DFT results

Sc2GaN3 [C2/m, monoclinic], [100] axis strained uniaxially by -3%; GLLB-SC (remark: doubtful); electron effective mass: 0.44 m_e
BaMgTi2O6 [R3m, rhombohedral]; r²SCAN; electron effective mass: 1.74 m_e
iridium; GGA-PBE; elastic constant C44: 259.2 GPa [expt.: C44 256 GPa (single crystal, 300 K)]
antimony selenide [P61, hexagonal]; r²SCAN (remark: doubtful: it includes the strain energy of another functional's geometry); formation energy: -0.17 eV/atom [expt.: Sb2Se3 (Pnma): formation enthalpy -127.9 kJ/mol (powder, 298.15 K, direct-synthesis block calorimetry)]
WTe2 [Pmn21], -3.6% biaxial strain in the (001) plane; r2SCAN+D3(BJ); density of states within about 0.4 eV of the Fermi level: 0.206 states/eV per atom; energy relative to the unstrained cell: 42.07 meV/atom; mean in-plane stress, positive in tension: -7.597 GPa
TiZr2HfSi4 [Pmm2]; PET-OMat-S (machine-learned potential); volume: 17.3 Å³/atom
ordered W0.5Mo0.5Se0.5Te1.5 [P3m1, trigonal], +0.5% biaxial strain parallel to (0001); rev-vdW-DF2; strain normal to the (0001) plane: -0.248 %
ZrNb7 [P2/m, monoclinic]; GGA-PBEsol; density of states within about 0.2 eV of the Fermi level: 1.559 states/eV per atom
Ge2Sc2Te5 [Cm, monoclinic]; GGA-PBE; formation energy: -0.68 eV/atom
ordered Sn0.5Si0.5O2 [P63, hexagonal]; GGA-PBE (remark: without LO-TO splitting); highest zone-center phonon: 1106 cm-1
Ta3Ge2Si4 [C2, monoclinic], [100] axis strained uniaxially by -1%; PET-OMat-S (machine-learned potential); energy relative to the unstrained cell: 1.288 meV/atom; uniaxial stress, positive in tension: -2.829 GPa
RbNaTiF6 [F-43m]; GGA-PBE; computed smallest direct gap: 4.762 eV